Crystal; Symmetry; Functional; Result; measured
MnCoP; P-62m; r²SCAN; "crystal density 7.09 g/cc; E_coh per atom 4.39 eV/atom; N(EF) 0.36 per eV per atom"; -
AgCuSe; C2/m, monoclinic; r²SCAN+rVV10; ΔEf -0.07 eV/atom; -
K₂MnAuF₈; C2/m, monoclinic; r²SCAN+U+rVV10; theoretical VBM–CBM gap 2.27 eV; -
MnO; P4₂/mnm, tetragonal; GGA-PBE; volume 13.5 Å³ per atom; MnO (Fm-3m): volume 10.98 Å³/atom (diffraction)
In₂AlI₇; P1, triclinic; r²SCAN+rVV10; magnetization M 0.00 μB/atom; -
Be4BN; P4/mmm; r²SCAN; B0 172 GPa; -
Na₃FeOCl₄; P2₁/m, monoclinic; r²SCAN+U; "maximum magnetic moment on an individual atom 3.81 μ_B; μ0M 0.00 T; energy advantage of parallel spin alignment over the best alternative arrangement -114 meV per magnetic atom"; -
AgNiF₃; Cmcm, orthorhombic; r²SCAN; theoretical VBM–CBM gap 1.94 eV; -
Li₂CdGeO₄; I4̄2m, tetragonal; r²SCANh; "theoretical direct band gap 3.93 eV; crystal density 4.83 g/cc; signed distance to the hull of all other phases (positive above) 12 meV atom⁻¹"; -
N₃S₄Cl; Fmm2, orthorhombic; r²SCAN+D4; magnetization M 0.00 μB/atom; -
Na₃Ni₃SnO₈; C2/m, monoclinic; r²SCAN+U; volume 11.1 Å³ per atom; -
K₃Au₂; Pnma, orthorhombic; GGA-PBE; volume 39.7 Å³ per atom; -